{"formula": "γ-Ba4Ta2O9", "sg": "P63/m", "case": "H atom occupying an O lattice site (5-fold site), 1/18 substitution", "xc": "HSE06", "calculated maximum gap around the Fermi energy [eV]": 3.539, "calculated energy separation between the highest filled and lowest empty states [eV]": 1.071, "total magnetic moment per cell [μB]": 1, "maximum local spin moment [μB]": 0.148}
{"formula": "paraelectric barium aluminate", "case": "S atom occupying an O lattice site (5-fold site), 1/24 substitution", "xc": "r²SCAN+rVV10", "calculated maximum gap around the Fermi energy [eV]": 4.281, "calculated energy separation between the highest filled and lowest empty states [eV]": 4.281, "experiment": "BaAl2O4 (P63): optical gap 6.5 eV (roughly, at 10 K, by ultraviolet excitation spectroscopy, on a powder)"}
{"formula": "stannite copper cadmium tin sulfide", "case": "As atom occupying a Cd lattice site, 1/4 substitution", "xc": "HSE06", "calculated maximum gap around the Fermi energy [eV]": 0.363, "calculated energy separation between the highest filled and lowest empty states [eV]": 0.000, "experiment": "undoped Cu2CdSnS4 (stannite, I-42m): band gap 1.29 eV (direct)"}
{"formula": "Mg2Cd4SSe5", "sg": "Pm", "case": "Sb substituting for Se (site 1 of 5), 1 in 10", "xc": "DD-r²SCANH", "calculated maximum gap around the Fermi energy [eV]": 0.998, "calculated energy separation between the highest filled and lowest empty states [eV]": 0.000, "total magnetic moment per cell [μB]": 1, "maximum local spin moment [μB]": 0.371}